cinnabar-type cadmium telluride | PET-MAD-S 1.6 (machine-learned potential) (remark: without LO-TO splitting) | ω_max(Γ): 159 cm-1; vs experiment: CdTe (F-43m): highest zone-centre phonon 141 cm⁻¹ (Raman scattering)
thallium(I) sulfide (Tl2S) (P-3m1) | DFT-r2SCAN (remark: without LO-TO splitting) | ω_max(Γ): 184 cm-1
Bi4 Mg1 O8 (P-1) | DFT-r2SCAN | unit cell dimension a: 6.262 Å | b: 6.269 Å | lattice constant c: 6.450 Å | D_calc: 8.290 g/cm3 | average nearest-neighbor distance: 2.141 Å
Co2 Cu1 Nb1 (Fm-3m) | SevenNet-0 (machine-learned potential) | lowest Γ-point phonon frequency excluding acoustic modes (imaginary reported as negative): 119.2 cm-1
B20 RuGe | B3PW91 (remark: doubtful) | calculated bandgap: 1.00 eV; vs experiment: band gap 0.15 eV (B20 cubic, ceramic, electrical resistivity)
Cu3 La2 O6 Y1 (C2/m) | N12 | average high-frequency dielectric constant: 4.604 | static refractive index n(0) averaged over directions: 2.146
Hg3PtSn8 (Pm-3m) | DFT-HSE06 | lowest Γ-point phonon frequency excluding acoustic modes (imaginary reported as negative): 31.70 cm-1
Al4 S7 Sr1 (C2/c), +1% strain applied along the [010] axis | DFT-r2SCAN | static dielectric constant: 9.0
Al1 As2 Ga1 In2 Sb2 (Pm), biaxial ε_∥ = +3%, (001) plane | PET-OMAD-S (machine-learned potential) | lowest Γ-point phonon frequency excluding acoustic modes (imaginary reported as negative): 43.51 cm-1
Al1 La2 Ni1 O6 (C2/m) | DFT-HSE06 (remark: doubtful: the cell and its end members may not have kept one structure) | mixing energy relative to LaNiO3 and LaAlO3 in the Imma structure: -44.77 meV/atom
CsAuF6 (R-3m), -0.5% biaxial strain in the (0001) plane | DFT-HSE06 | unit cell dimension a: 8.142 Å | lattice constant c: 8.211 Å | D_calc: 4.691 g/cm3 | average nearest-neighbor distance: 2.056 Å | shortest Au–neighbor distance in the first coordination shell: 1.895 Å | maximum distance from Au to its first-shell neighbors: 1.895 Å
O8 Pb2 Ti3 (C2/m), biaxial ε_∥ = +0.5%, (010) plane | DFT (LDA) | ΔE vs. the undeformed cell: 0.349 meV/atom | mean in-plane normal stress in the tension-positive convention: 0.846 GPa